crystal, space group, case, expt., functional, remark, result
ordered In0.5Ga0.5Se, #166, -, -, MS2, -, N(E) within ~0.2 eV of EF 0.203 states/eV per atom; Fermi-surface average of vF 5.557 10⁵ m/s
NbInO4, #30, under biaxial strain of -2.4% in the (001) plane, -, DD-r2SCANH, -, computed min. direct gap 5.867 eV
AuAg3Ca2, #166, -, -, DFT-PBEsol, without LO-TO splitting, highest Γ-point phonon frequency 205 cm⁻¹
Cd2GeSiAsP3, #1, -, -, DFT-r2SCAN, -, cell volume per atom 22.5 Å³/atom
ordered Sn0.25Si0.75, #115, uniaxial [100] strain of -3%, -, DFT-PBEsol, -, cell volume per atom 22.8 Å³/atom
chalcopyrite CdGeP2, -, under biaxial strain of +1% in the (001) plane, unstrained CdGeP2 (I-42d): volume = 22.15 Å³/atom (diffraction), DFT (LDA), -, cell volume per atom 22.0 Å³/atom
ordered Si0.75Ge0.25, #12, -, -, DFT-r2SCAN, -, cell volume per atom 20.7 Å³/atom
Al3RhIr2, #65, -, -, RPA@r2SCAN, -, formation energy per atom -1.02 eV/atom